First-principles data

Within DFT (PBE), a tetragonal LaPt2GeSi(100) slab (space group P4/nmm) (film thickness 8.7 Å) is found to have a surface energy per unit area of 1.09 J/m2.

Within DFT (PBE), cubic NaSr2O6Cl (space group Fm-3m) is found to have a heat of formation of -1.23 eV atom⁻¹.

Within PET-OMat-S (machine-learned potential), a 2D sheet of PbBrCl (remark: doubtful: the cell and its end members may not have kept one structure) is found to have an enthalpy of mixing from the two-dimensional end members PbBr2 and PbCl2 of the same structure type of 0.203 meV atom⁻¹.

Within r2SCAN meta-GGA, the (100) surface of Cu3Al (space group Pmmn) (6.4 Å film) is found to have a N(E) within ~0.2 eV of EF of 0.417 states/eV per atom.

an orthorhombic Nb2W(001) slab (space group Fmmm) (film thickness 13.7 Å) was studied in DFT (PBEsol), where its calculated energy gap equals 0.00 eV.

Within DFT (PBEsol), an orthorhombic MnFeB2(100) slab (space group Pmn2_1) (film thickness 7.4 Å) is found to have a surface energy per unit area of 3.51 J/m2.

Within DFT-LDA, a sheet of 3R-TaS2 (space group R3m) (3 layers) is found to have an electron work function of 6.22 eV. Experimentally, TaS2 (P63/mmc) has a work function of 5.6 eV.

a rhombohedral Sn2CGe(11-20) slab (space group R3m) (film thickness 5.8 Å) was studied in MACE-MPA-0 (machine-learned potential), where its surface energy per unit area equals 0.32 J/m2.

A (11-20)-oriented film of AlBN2 (film thickness ~7 Å, {110}-oriented with respect to the parent cubic axes, Sc in place of the outermost Al) was studied in DFT-LDA, where its VBM depth below vacuum equals 3.41 eV.

TiSn3Si4S16 (space group I-4m2) was studied in PBE0, where its calculated energy gap equals 2.28 eV.

The (11-20) surface of WMo2N3 (space group P-6m2) (4.3 Å film) was studied in DFT (PBE), where its N(E) within ~0.2 eV of EF equals 0.640 states/eV per atom.

Within DFT (PBEsol), cubic Cs4CdPb3Br12 (space group Im-3m) (remark: doubtful: the cell and its end members may not have kept one structure) is found to have a mixing energy relative to CsPbBr3 and CsCdBr3 in the Pm-3m structure of 4.058 meV atom⁻¹.

a rhombohedral GaAlSb2(11-20) slab (space group R3m) (film thickness 6.5 Å) was studied in DFT (PBE) (remark: doubtful: it includes the strain energy of another functional's geometry), where its surface energy per unit area equals 0.51 J/m2.

Within SCAN, orthorhombic Y3NbO7 (space group Cmcm) (remark: doubtful: it includes the strain energy of another functional's geometry) is found to have a heat of formation of -3.68 eV atom⁻¹.

Within rev-vdW-DF2, a 2D sheet of monoclinic SnPt2S2Se4 (space group C2) (2-layer) is found to have a VBM depth below vacuum of 5.88 eV.

orthorhombic Sc3AlGaN5 (space group Cmcm) was studied in r2SCAN meta-GGA, where its heat of formation equals -1.53 eV atom⁻¹.

Within AM05, Ru_Ta (site 2 of 2) in orthorhombic TaWN2 (space group Pmm2) (1-in-6 replacement) (remark: doubtful: it includes the strain energy of another functional's geometry) is found to have an energy of substitution of 2.86 eV.

a rhombohedral GaAlNP(11-20) slab (space group R3m) (film thickness 7.1 Å) was studied in DFT (PBE), where its CBM depth below vacuum equals 4.43 eV.

Within DFT (PBEsol), a hexagonal TaB2(11-20) slab (film thickness 7.7 Å) is found to have an electron work function of 4.82 eV. Experiment gives TaB2 (P6/mmm) a work function of 4.09 eV (298 K).

Sn_Sb in orthorhombic Na3Sb (space group Cmcm) (-1.2% (11-20) epitaxial strain, dopant fraction 1/8) was studied in DFT (PBEsol), where its energy of substitution equals 1.45 eV.

Within r2SCAN meta-GGA, Zr3Co2Ni2Si5 (space group Pmm2) (remark: doubtful: the average over energy may be far from the value at the Fermi level itself, and can even change the other way) is found to have a N(E) within ~0.4 eV of EF of 0.351 states/eV per atom.

V_Si⁰ (next to 4 Ge) in trigonal Ge2Si (space group P3m1) (36-atom supercell) was studied in DFT (PBE), where its avg. 1NN radial relaxation around the defect (+ outward, − inward) equals -0.307 angstrom and its maximum host-atom displacement Δr_max equals 0.485 angstrom.

The (110) surface of In3PAs2 (space group C2221) (17.1 Å film) was studied in DFT (PBEsol), where its surface energy per unit area equals 0.80 J/m2.

monoclinic HfZr2N3 (space group C2/m) was studied in PET-MAD-S 1.6 (machine-learned potential), where its lowest zone-center optical phonon frequency (negative if imaginary) equals 102.4 cm⁻¹.